DFT results

[DFT-r2SCAN] La4 O8 Pd3 (I4/mmm), biaxially strained by +0.8% in the (001) plane (remark: without LO-TO splitting): highest phonon wavenumber at q = 0 (without LO–TO splitting) = 563 cm⁻¹
[DFT-r2SCAN] Al4 Pd5 Sc1 (P4/mmm): electron-phonon resistivity at 300 K = 13.1 μΩ-cm
[DFT-r2SCAN] Al1 In3 P2 Sb2 (P3m1): lowest optical phonon frequency at Γ (imaginary shown as negative) = 27.77 cm⁻¹
[EAM (force field)] Ti2CoAl3 (R-3m), at 2 GPa (remark: doubtful: it relaxed to a cell whose proportions differ from the given one's by over 8%): lowest optical phonon frequency at Γ (imaginary shown as negative) = -40.35 cm⁻¹
[DFT-PBEsol] Al1 Cd1 In2 Pt2 (P4̄m2), in the unit cell of MgCdPt₂In₂ (remark: without LO-TO splitting): highest phonon wavenumber at q = 0 (without LO–TO splitting) = 220 cm⁻¹
[DFT-HSE06] Ag2 Cu1 Rb1 Se1 Te1 (Cm): formation enthalpy = -0.51 eV/atom
[PET-OMat-S+D3(BJ) (machine-learned potential)] Al5 Ga1 P6 (P3m1): mean κ_lat (T = 300 K) = 46.62 W/m-K, 300 K lattice thermal conductivity (LTC) transverse to the c axis = 54.62 W/m-K, c-axis lattice thermal conductivity at 300 K = 30.61 W/m-K, orientation-averaged phonon thermal conductivity at 300 K for isotopically pure material = 47.27 W/m-K
[DFT-r2SCAN] Bi2 Sc1 Ti2 Zr1 (I4mm): density of states within about 0.2 eV of the Fermi energy = 0.775 states/eV per atom
[DFT-HSE06] As2 W1 (C2/m), biaxially strained by -1.2% in the (010) plane: calculated band gap = 0.00 eV
[DD-r²SCANH] Br5 Cl1 Cs2 Ge1 (I4mm): calculated band gap = 3.72 eV
[DFT-r2SCAN] Sr2LaAgF8 (I4/mmm), on the lattice of Ca2LaAgF8 (remark: without LO-TO splitting): highest phonon wavenumber at q = 0 (without LO–TO splitting) = 441 cm⁻¹
[DFT-PBEsol] As5 B1 In4 (I4̄): elastic modulus C44 = 44.54 GPa, Voigt-Reuss-Hill Poisson ratio ν_VRH = 0.277, empirically estimated Vickers hardness = 5.158 GPa, polycrystalline longitudinal elastic wave velocity v_l = 4.387 km/s, aggregate shear-wave velocity V_S = 2.437 km/s, θ_D^el = 278.7 K
[DFT-PBEsol] Nb4Mn (I4/m), +2% biaxial strain in the (001) plane: density of states within about 0.2 eV of the Fermi energy = 0.907 states/eV per atom, strain energy E_s = 11.41 meV per atom, average in-plane stress (tensile positive) = 5.431 GPa
[DFT-r2SCAN] As1 Ga1 In1 Sb1 (Pmm2): a = 4.310 Å, lattice constant b = 4.333 Å, cell length c = 12.29 Å, crystallographic density D_x = 5.518 g/cm^3, average nearest-neighbor distance ⟨d_NN⟩ = 2.622 Å
[vdW-DF2] zinc-blende GaSb, applied [110]–[001] shear of +2.25%: calculated band gap = 0.00 eV; vs experimental value: unstrained GaSb (zinc blende, F-43m): band gap 0.73 eV (300 K, direct)
[DFT-PBEsol] ordered Mg₀.₇₅Zn₀.₂₅Cl₂ (C2) (remark: doubtful): a = 8.321 Å, lattice constant b = 10.08 Å, cell length c = 8.351 Å
[DFT-PBEsol] Be1 Mn1 O4 Zn2 (I4̄2m), uniaxial strain ∥ [110]: -2.4%, transverse dimensions constant: lowest optical phonon frequency at Γ (imaginary shown as negative) = 126.9 cm⁻¹
[DFT-PBEsol] Hf1 O4 Si1 (I4₁/amd), (100) plane strained biaxially by +2%, remaining dimensions unchanged: calculated E_g (direct) = 5.526 eV
[rVV10] Ag2 S4 W1 (I4̄2m): formation enthalpy = -0.38 eV/atom
[DFT (LDA)] Co2 Fe8 Ga1 Sn1 (I4/mmm): magnetization M = 1.72 μB per atom
[DFT-PBEsol] Be2 Cd2 S1 Se3 (Amm2) (remark: without LO-TO splitting): highest phonon wavenumber at q = 0 (without LO–TO splitting) = 503 cm⁻¹
[DFT-PBEsol] Ga3B2Sb5 (Imm2): atomic volume = 23.7 Å³ per atom
[SevenNet-0 (machine-learned potential)] ScPO3 (R3m): atomic volume = 14.5 Å³ per atom
[DFT-r2SCAN] B1 W2 (I4/mcm): atomic volume = 12.3 Å³ per atom; vs experimental value: volume 12.26 Å³/atom (diffraction)